Computed values

crystal & space group & case & theory & remark & result & measured \\
\hline
AsBi$_{2}$Ga$_{4}$Sb & I$\bar{4}$, tetragonal & - & r2SCAN+D4 & doubtful: it includes the strain energy of another functional's geometry & energy of mixing from Ga2SbBi and Ga2AsBi in the I-42d structure 5.120 meV/atom & - \\
corundum-type O$_{3}$V$_{2}$ & - & - & HSE06 hybrid DFT & - & energy of formation -2.77 eV/atom & formation enthalpy = -1219 kJ/mol, or -2.526 eV/atom (298 K, Kubaschewski thermochemical tables) \\
MnSiZn & P4/nmm, tetragonal & - & DFT (PBEsol) & not the ground state & bulk modulus 140 GPa & - \\
PSTi & Immm, orthorhombic & - & r2SCAN meta-GGA & - & volume 15.5 Å³/atom & - \\
Ge$_{2}$HfO$_{8}$Ti & Cmm2, orthorhombic & - & PET-OMAD-S (machine-learned potential) & - & volume 10.4 Å³/atom & - \\
AlSe$_{3}$Sn & P$\bar{3}$1m, trigonal & - & rVV10 & - & energy of formation -0.45 eV/atom & - \\
Br$_{3}$ClSr$_{4}$Te$_{2}$ & Cm, monoclinic & - & DFT-LDA & doubtful: it includes the strain energy of another functional's geometry & energy of formation -2.19 eV/atom & - \\
CsRbCa$_{2}$Sb$_{2}$ & No. 99 & - & HSE06 hybrid DFT & - & computed band gap 2.12 eV & - \\
Ag$_{2}$Ba$_{2}$F$_{2}$SeTe & P4mm, tetragonal & +1.5% (100) biaxial strain & r2SCAN meta-GGA & - & volume 24.3 Å³/atom & - \\
CaPtSrZn & F$\bar{4}$3m, cubic & - & PET-MAD-S 1.6 (machine-learned potential) & - & bulk modulus 49 GPa & - \\
Ag$_{4}$CaS$_{4}$Sr & C2/m, monoclinic & - & HSE06 hybrid DFT & - & computed smallest direct gap 1.801 eV & - \\
MgAs2 & Pna21 & - & r2SCAN+D3(BJ)-ATM & - & mean electronic relative permittivity 7.823; long-wavelength refractive index (mean over directions) 2.797 & - \\
GaAl2PAs2 & I-4m2 & - & PET-MAD-S 1.6 (machine-learned potential) & without LO-TO splitting & top optical phonon 413 cm-1 & - \\
GaN$_{2}$Sc & P2/m, monoclinic & - & r2SCAN meta-GGA & - & energy of formation -1.14 eV/atom & - \\
Ba$_{2}$BrClMgS$_{2}$ & I4mm, tetragonal & - & SevenNet-0 (machine-learned potential) & - & shear modulus (Hill average) 10.77 GPa; Young's modulus (Hill average) 29.18 GPa; highest zone-centre vibration of the computed cell 291.9 cm⁻¹; energy of mixing from Ba2MgS2Br2 and Ba2MgS2Cl2 in the I4/mmm structure -0.935 meV/atom; Poisson's ratio (Hill average) 0.354; longitudinal speed of sound in a polycrystal 3.546 km/s & - \\
Mo2GeSi3 & P4mm & - & BEEF-vdW & - & volume 14.0 Å³/atom & - \\
BeCdSn$_{2}$P$_{4}$ & I$\bar{4}$ & - & DFT (PBEsol) & - & bulk modulus 71 GPa & - \\
AlN$_{2}$Sc & R3m, rhombohedral & +1% (0001) biaxial strain & DFT-LDA & - & energy relative to the unstrained cell 2.242 meV/atom; mean in-plane stress, positive in tension 3.343 GPa & - \\
Au$_{2}$MgO$_{2}$Se$_{2}$Sr$_{2}$ & I4/mmm, tetragonal & - & DFT (PBEsol) & doubtful: the gap is so narrow that the bands may be crossed or inverted & computed band gap 0.05 eV & - \\
CGe$_{4}$Si & Cm, monoclinic & - & HSE06 hybrid DFT & - & energy of formation 0.33 eV/atom & - \\
Cu$_{4}$HfPd & F$\bar{4}$3m, cubic & - & MACE-MPA-0 (machine-learned potential) & - & bulk modulus 157 GPa & - \\
InS$_{3}$Si & P$\bar{3}$1m, trigonal & +0.5% (0001) biaxial strain & HSE06+D3 & without LO-TO splitting & top optical phonon 605 cm-1 & - \\
Ta2W5 & I4/mmm & - & DFT (PBEsol) & - & computed band gap 0.00 eV & - \\
GeSi2 & I-4m2 & - & r2SCAN meta-GGA & - & computed smallest direct gap 0.794 eV & - \\
HfS$_{2}$Se$_{6}$TiZr$_{2}$ & P1, triclinic & - & rVV10 & - & density 5.367 g/cm³; mean distance to the nearest neighbour 2.580 Å; lattice constant a 7.117 Å; lattice constant b 7.151 Å; lattice constant c 7.457 Å; mean distance from Hf to its 6 nearest neighbours 2.671 Å & - \\
InO$_{7}$SbY$_{2}$ & Ama2, orthorhombic & - & DFT (PBEsol) & - & volume 12.8 Å³/atom & - \\
half-Heusler GePtTi & - & -1.5% (110) biaxial strain & WC & - & computed band gap 0.79 eV & - \\
GaInS$_{4}$Zn & I$\bar{4}$, tetragonal & - & r2SCAN+D3(BJ) & - & volume 22.0 Å³/atom & - \\
Te & Pm-3m & at 3 GPa & r2SCAN meta-GGA & - & density of states within about 0.2 eV of the Fermi level 0.518 states/eV per atom; mean Fermi velocity 16.58 10⁵ m/s; Drude plasma energy (mean over directions) 11.10 eV; resistivity times mean free path, ρλ (mean over directions) 6.647 10⁻¹⁶ Ω m² & - \\
PdNiIn & P4/nmm & on the lattice of PdNiGe & r2SCAN meta-GGA & - & density of states within about 0.2 eV of the Fermi level 0.488 states/eV per atom & - \\
L21 AlFe$_{2}$Ta & - & at 16 gigapascals & HSE06 hybrid DFT & - & computed smallest direct gap 1.737 eV & - \\
B$_{2}$InN$_{2}$P & I$\bar{4}$m2, tetragonal & - & PBE0 & - & computed band gap 1.72 eV & - \\